DFT (LDA) run on ZrSSe (P3m1), sheet, 3-layer-thick film (remark: doubtful) finished: ionization potential = 6.0 eV
MACE-MPA-0+D3(BJ) (machine-learned potential) run on BaSrTiSnO₆ (I4̄) finished: shear modulus (Hill average) = 93.21 GPa, Young's modulus (Hill average) = 234.2 GPa, highest zone-centre vibration of the computed cell = 758.6 cm⁻¹, Poisson's ratio (Hill average) = 0.256, longitudinal speed of sound in a polycrystal = 6.784 km/s, transverse speed of sound in a polycrystal = 3.884 km/s
MACE-MPA-0 (machine-learned potential) run on InAl3O6 (R3), neutral Al-on-In antisite, 40-atom cell, from the pure elements finished: defect formation energy = -3.4 eV
r2SCAN+rVV10 run on MgCo2O4 (Fd-3m), neutral Co vacancy, 28-atom cell finished: net spin moment of the cell = 3 μB, largest spin moment on one atom = 0.370 μB
DFT-PBEsol run on CsCl-type CsBr (Pm-3m), Te substituting for Br, 1 in 16 finished: lattice constant a = 4.267 Å, mean distance from the doped site to its 8 nearest neighbours = 3.774 Å, change in volume per atom = 1.444 %
MEAM (force field) run on alpha-Ti (P63/mmc), (0001) surface, 16.2 Å film finished: surface energy = 2.1 J/m² [expt.: Ti (P63/mmc): mean surface energy = 1.7 J/m²]
DFT-r2SCAN run on (110)-oriented tetragonal barium dioxide surface, 8.0 Å thick film finished: ionization potential = 3.4 eV
revPBE run on (101̄0)-oriented Ta₂VC₃ surface (P3̄m1), 8.1 Å thick film finished: calculated band gap = 0.0 eV
PET-OMat-S (machine-learned potential) run on In₁₀AlGaTe₁₂, sheet finished: energy of mixing from In5GaTe6 and In5AlTe6 as such sheets = -0.238 meV/atom
DFT-PBE run on calcite-type vanadium(III) borate finished: energy of formation = -2.3 eV per atom
DFT-PBEsol run on (110)-oriented C-type lutetium disilicate surface, 10.6 Å thick film finished: calculated band gap = 4.1 eV [expt.: bulk Lu2Si2O7 (C2/m): optical gap = 7.15 eV (10 K, exciton peak in synchrotron VUV luminescence excitation)]
DFT-PBEsol run on ordered PtGe₀.₅Si₀.₅, (001) film, approximately 11 Å thick, indexed in the ordered unit cell, with C on the outermost Si sites finished: work function = 4.6 eV